At the r²SCAN level, SrYScTe$_{4}$ [P2/m] shows a crystallographic density D$_{x}$ of 4.97 g/cm3, an energy relative to competing phases of 28 meV atom⁻¹ and a cohesive energy E$_{c}$ of 4.39 eV atom⁻¹.
At the r²SCAN level, Na$_{2}$Ti$_{3}$O$_{7}$ [P2$_{1}$/m] (gap: own, wavelength: 546, thickness: 500) shows a calculated optical absorption edge minus bandgap of 0.02 eV, a calculated Kane parameter E$_{p}$ for the transition across the lowest direct bandgap of 0.64 eV, a n at 546 nm of 2.12 and a birefringence (λ = 546 nm) of 0.076.
According to r²SCAN, KSmGeSe$_{4}$ [P2$_{1}$] has a crystallographic density D$_{x}$ of 4.64 g/cm3 and an energy relative to competing phases of -23 meV atom⁻¹. In the lab, KSmGeSe4 (monoclinic) shows a density of 4.76 g/cm³ (X-ray density).
At the r²SCAN level, the Zr$_{5}$GaSn$_{3}$ (11$\bar{2}$0) surface [P6$_{3}$/mcm] shows a surface energy γ of 1.67 J/m^2.
At the Boltzmann equation in the hybrid HSE06 level, TiSn$_{2}$O$_{6}$ [P4$_{2}$/mnm] shows a coherence (tunnelling) conductivity normalised to total κ$_{L}$ at 300 K (HSE06 + BTE) of 2.73 %, a lattice thermal conductivity anisotropy κ$_{max}$/κ$_{min}$ at 300 K (HSE06) of 1.22, a phonon thermal conductivity κ$_{ph}$ at 300 K in the direction of poorest heat conduction, calculated with HSE06 of 17.16 W/m-K, a mean phonon Γ/ω (HSE06, 300 K) of 1.5 % and a HSE06-BTE ⟨κ$_{l}$⟩ at 300 K of 18.42 W/m-K.
At the r²SCAN level, Ta$_{7}$Ni$_{6}$ [R$\bar{3}$m] shows a crystallographic density D$_{x}$ of 14.54 g/cm3, an energy relative to competing phases of 13 meV atom⁻¹, a cohesive energy E$_{c}$ of 6.66 eV atom⁻¹ and a density of states at the Fermi energy of 0.95 per eV per atom.
According to r2SCAN+D4, HfS$_{2}$Br$_{2}$ [C2/m] has an average volume per atom of 26.4 Å3/atom.
At the r²SCAN level, Er$_{3}$Ni$_{3}$Cu [Cmcm] (remark: 4f moments left out) shows a magnetic moment of 0.00 μ_B/atom.
According to HSE, KLi$_{6}$TaO$_{6}$ [R$\bar{3}$m] has a magnetic moment of 0.00 μ_B/atom.
At the r2SCAN+rVV10 level, SbO(PO$_{4}$) [C2/c] shows a low-frequency dielectric constant of 7.2.
According to r2SCAN with independent particles and r2SCAN's gap, at 589 nm, Sr$_{3}$TiO$_{5}$ [I4/mcm] (gap: own, wavelength: 589, thickness: 500) has an index of refraction at λ = 589 nm (if hν is below the direct bandgap) of 2.03 and a birefringence at 589 nm (if below the direct band gap) of 0.052.
According to r2SCAN+U, Fe$_{3}$CrV$_{4}$O$_{16}$ [C2] has a shear modulus of 56 GPa and a Young's modulus of elasticity of 149 GPa.
According to Boltzmann equation in the hybrid HSE06, CaFeOSe [Pnma] (temperature: 300) (remark: without scattering by spins) has a HSE06-BTE ⟨κ$_{l}$⟩ at 300 K of 5.52 W/m-K, a phonon thermal conductivity κ$_{ph}$ in the direction where it is lowest, from the Boltzmann equation with HSE06 at 300 K of 4.42 W/m-K and a κ$_{L}$,max/κ$_{L}$,min at 300 K (HSE06, BTE) of 1.38.
At the r²SCAN level, LaPS [Pnma] shows a bulk modulus B$_{0}$ of 73 GPa.
At the r²SCAN level, NbV$_{2}$C [Cmcm] shows an average volume per atom of 11.8 Å3/atom.
At the r²SCAN level, NaMn2(PO4)(P2O7) [C2/c] shows a shear modulus of 46 GPa and a Young's modulus of elasticity of 117 GPa.
At the r2SCAN+DMFT at 600 K with a fixed double counting, paramagnetic, with an assumed rate for phonons level, WMn$_{2}$Ni$_{9}$ [P4/mmm] shows a ρ(T = 600 K) calculated within DMFT of 145 uOhm cm and a thermopower at 600 K from DMFT of 19.7 μV K⁻¹.
At the HSE level, Bi$_{3}$AsTe$_{3}$S$_{3}$ [Cm] shows a calculated E$_{g}$^dir of 0.62 eV.
At the r2SCAN, intrinsic part, bands filled at 300 K level, ScTaC [Pmmn] shows a r²SCAN intrinsic SHC for a spin current polarized along its flow direction of 179 ħ/e S/cm and a spin-Hall conductivity (SHC) at the r²SCAN level of -221 ħ/e S/cm.
According to HSE, NbTe$_{4}$Br [P$\bar{1}$] has an average volume per atom of 34.5 Å3/atom.
According to HSE, double perovskite La$_{2}$ZnTiO$_{6}$ has a calculated energy gap of 4.69 eV. Experiment gives La2ZnTiO6 (P21/c) a band gap of 3.9 eV (powder, diffuse reflectance).
At the r²SCAN level, the MnV$_{2}$TeO$_{7}$ (001) surface [P$\bar{1}$] shows an ionization energy of 4.89 eV.
At the r²SCAN level, Sc$_{2}$Mg$_{2}$Hf [I4/mmm] shows a crystallographic density D$_{x}$ of 4.56 g/cm3, an energy relative to competing phases of 1 meV atom⁻¹, a cohesive energy E$_{c}$ of 3.61 eV atom⁻¹ and a density of states at the Fermi energy of 0.73 per eV per atom.
At the an independent-particle absorption spectrum (r2SCAN, shifted to HSE06's gap) level, YSc(BO3)2 [R-3] shows a calculated optical absorption edge minus bandgap of 0.06 eV, a birefringence (λ = 589 nm) of 0.057 and a n at 589 nm of 1.79.